Within DFT (PBEsol), triclinic Al$_{3}$Ga$_{2}$InN$_{6}$ [P1] is found to have a volume per atom of 11.5 Å3/atom.
orthorhombic MgN$_{2}$Si [Pna2$_{1}$] was studied in PET-MAD-S 1.6 (machine-learned potential), where its volume per atom equals 10.6 Å3/atom.
tetragonal MgO$_{2}$Pb [P4/nmm] was studied in PBE+D3, where its volume per atom equals 14.7 Å3/atom.
Fe3Ni2 [C2/m] was studied in PET-OMat-S (machine-learned potential), where its volume per atom equals 11.4 Å3/atom.
Within PET-OMat-S (machine-learned potential), hexagonal diamond Sn [P6$_{3}$/mmc] is found to have a volume per atom of 36.8 Å3/atom. Experiment gives Sn (I41/amd) a volume of 27.05 Å³/atom (diffraction).
Within MACE-MPA-0 (machine-learned potential), tetragonal ordered NaTa$_{0.5}$Nb$_{0.5}$O$_{3}$ [P4/mmm] is found to have a volume per atom of 12.8 Å3/atom.
monoclinic CoNiSi$_{4}$ [C2/m] was studied in DFT (PBEsol), where its volume per atom equals 12.6 Å3/atom.
Within PET-MAD-S 1.6 (machine-learned potential), orthorhombic AlAs$_{3}$GaIn [C222$_{1}$] is found to have a volume per atom of 24.6 Å3/atom.